Calculated properties

Within r²SCAN, potassium tetrachlorozincate (K2ZnCl4) (space group #139) (with the lattice vectors of Rb2ZnCl4) is found to have a lowest optical phonon frequency at Γ (imaginary shown as negative) of 58.17 1/cm.
Mo2HfTaP4 (space group #38) was studied in PBEsol, where its lowest optical phonon frequency at Γ (imaginary shown as negative) equals 102.8 1/cm, its electron-phonon coupling strength λ equals 0.177 and its 300 K electron mean free path equals 11.12 nm.
TaTe2H (space group #160) was studied in optB88-vdW, where its lowest optical phonon frequency at Γ (imaginary shown as negative) equals 108.9 1/cm.
SnSiGe2 (space group #156) (+1.5% axial strain in the [1-100] direction) was studied in r²SCAN, where its lowest optical phonon frequency at Γ (imaginary shown as negative) equals 35.91 1/cm.
Zn2La2AsSbO2 (space group #99) (+1.6% (001) biaxial strain) was studied in MACE-MPA-0 (machine-learned potential), where its lowest optical phonon frequency at Γ (imaginary shown as negative) equals 49.25 1/cm.
SnAuPd4 (space group #12) (+1.5% axial strain in the [001] direction) was studied in SevenNet-0 (machine-learned potential), where its lowest optical phonon frequency at Γ (imaginary shown as negative) equals 65.07 1/cm.
Within PBEsol, Rb4HCl2Br (space group #10) (+1% axial strain in the [100] direction) is found to have a lowest optical phonon frequency at Γ (imaginary shown as negative) of 36.02 1/cm.
Within PBEsol, Al3VZr2 (space group #166) (+2.4% axial strain in the [0001] direction) is found to have a lowest optical phonon frequency at Γ (imaginary shown as negative) of 131.6 1/cm.
Within HSE06, AgLiS (space group #216) is found to have a lowest optical phonon frequency at Γ (imaginary shown as negative) of 145.6 1/cm.
Within PBEsol, Sr2OPo (space group P4/nmm) is found to have a lowest optical phonon frequency at Γ (imaginary shown as negative) of 38.98 1/cm, an average high-frequency dielectric constant of 6.081 and a n_avg (long-wavelength limit, mean over directions) of 2.466.
Within r²SCAN, Cr6O (space group #162) is found to have a lowest optical phonon frequency at Γ (imaginary shown as negative) of 81.08 1/cm.
Within SevenNet-0 (machine-learned potential), InLu5 (space group #123) (with the lattice vectors of Y5In) is found to have a lowest optical phonon frequency at Γ (imaginary shown as negative) of 19.15 1/cm.
Within PBEsol, CaBaPF (space group #129) is found to have a lowest optical phonon frequency at Γ (imaginary shown as negative) of 43.77 1/cm, an average high-frequency dielectric constant of 5.398 and a n_avg (long-wavelength limit, mean over directions) of 2.323.
AlCa3N3 (space group #123) (uniaxially strained by +2% along [001], zero transverse strain) was studied in HSE06, where its lowest optical phonon frequency at Γ (imaginary shown as negative) equals 113.8 1/cm.
Within PBEsol, RbCs3S2 (space group #115) is found to have a lowest optical phonon frequency at Γ (imaginary shown as negative) of 37.96 1/cm, an average high-frequency dielectric constant of 3.560, a n_avg (long-wavelength limit, mean over directions) of 1.887 and an extraordinary minus ordinary refractive index of -0.001.
In the lab, unstrained Li2O (Fm-3m) shows an electronic permittivity of 2.68 (infrared reflectivity). In the lab, unstrained Li2O (antifluorite (C1), Fm-3m) shows a refractive index of 1.644 (at 589 nm). anticotunnite lithium oxide (-0.5% axial strain in the [010] direction) was studied in r2SCAN+D4, where its lowest optical phonon frequency at Γ (imaginary shown as negative) equals 162.4 1/cm, its average high-frequency dielectric constant equals 2.865 and its n_avg (long-wavelength limit, mean over directions) equals 1.692.